Computed values

[GGA-PBEsol] lead cadmium telluride PbCdTe2 (Pmn21): ρ = 7.712 g/cm3, ⟨dNN⟩ = 3.023 angstrom, unit-cell parameter a = 4.308 angstrom, lattice parameter b = 7.481 angstrom, cell parameter along the c axis = 7.680 angstrom, average first-shell bond length around the Te site = 3.103 angstrom
[GGA-PBEsol] B2 AuZn (Pm-3m), under biaxial strain of -2.4% in the (001) plane: ρ = 14.27 g/cm3, ⟨dNN⟩ = 2.710 angstrom, min. Zn–1NN distance = 2.710 angstrom, longest Zn bond length in the first coordination shell = 2.710 angstrom, strain component in the direction normal to (001) = 4.580 %
[rVV10] 2H-tungsten telluride: ρ = 9.126 g/cm3, ⟨dNN⟩ = 2.768 angstrom, unit-cell parameter a = 3.597 angstrom, cell parameter along the c axis = 14.26 angstrom, shortest interatomic distance involving W = 2.768 angstrom; vs experiment: WTe2 (orthorhombic, Pmn21): density = 9.43 g/cm³ (298 K)
[GGA-PBEsol] ScAlPAs (Cc): ρ = 3.092 g/cm3, ⟨dNN⟩ = 2.439 angstrom, unit-cell parameter a = 8.429 angstrom, lattice parameter b = 8.474 angstrom, cell parameter along the c axis = 6.756 angstrom, lattice parameter β (conventional cell) = 127.7 deg
[GGA-PBEsol] alpha-quartz germania (P3121): ρ = 4.251 g/cm3, ⟨dNN⟩ = 1.752 angstrom, unit-cell parameter a = 4.988 angstrom, cell parameter along the c axis = 5.691 angstrom, mean distance d_avg of the 4 nearest atoms from the Ge site = 1.755 angstrom; vs experiment: density = 4.28 g/cm³ (hexagonal quartz-like), a = 4.99, c = 5.65 Å (α, quartz type (C8))
[GGA-PBEsol] strontium rhodium niobium oxide Sr4RhNbO8 (C2/m): ρ = 5.749 g/cm3, ⟨dNN⟩ = 2.111 angstrom, unit-cell parameter a = 13.10 angstrom, lattice parameter b = 3.989 angstrom, cell parameter along the c axis = 7.812 angstrom, lattice parameter β (conventional cell) = 107.4 deg
[GGA-PBEsol] tetragonal BaTiO3 (P4mm): ρ = 6.045 g/cm3, ⟨dNN⟩ = 2.089 angstrom, unit-cell parameter a = 3.967 angstrom, cell parameter along the c axis = 4.070 angstrom, shortest interatomic distance involving Ti = 1.839 angstrom; vs experiment: density = 6.02 g/cm³ (tetragonal, calculated from crystal structure), a = 3.99 Å (tetragonal perovskite, 300 K, single-grain synchrotron X-ray diffraction)
[GGA-PBE] CuAu-I GaAlAs2: ρ = 4.325 g/cm3, ⟨dNN⟩ = 2.484 angstrom, unit-cell parameter a = 4.063 angstrom, cell parameter along the c axis = 5.734 angstrom, mean distance d_avg of the 4 nearest atoms from the As site = 2.486 angstrom
[r²SCAN] zirconium tantalum silicide ZrTa3Si4 (Cmc21): ρ = 9.855 g/cm3, ⟨dNN⟩ = 2.513 angstrom, unit-cell parameter a = 7.615 angstrom, lattice parameter b = 10.08 angstrom, cell parameter along the c axis = 6.553 angstrom, mean distance d_avg of the 7 nearest atoms from the Ta site = 2.668 angstrom
[GGA-PBEsol] CsCNO (Pnma): ρ = 3.093 g/cm3, ⟨dNN⟩ = 1.678 angstrom, unit-cell parameter a = 7.780 angstrom, lattice parameter b = 6.440 angstrom, cell parameter along the c axis = 7.496 angstrom, average first-shell bond length around the O site = 1.224 angstrom
[GGA-PBE] cubic germanium monotelluride (Fm-3m): ρ = 6.164 g/cm3, ⟨dNN⟩ = 2.999 angstrom, unit-cell parameter a = 5.998 angstrom, mean distance d_avg of the 6 nearest atoms from the Ge site = 2.999 angstrom; vs experiment: density = 6.14 g/cm³ (halite), a = 6.009 Å (NaCl type, high-temperature cubic phase, above about 720 K)
[DFT-LDA] palladium gold antimonide PdAuSb (P4/nmm): ρ = 11.70 g/cm3, ⟨dNN⟩ = 2.681 angstrom, unit-cell parameter a = 4.531 angstrom, cell parameter along the c axis = 5.878 angstrom, mean distance d_avg of the 10 nearest atoms from the Pd site = 2.924 angstrom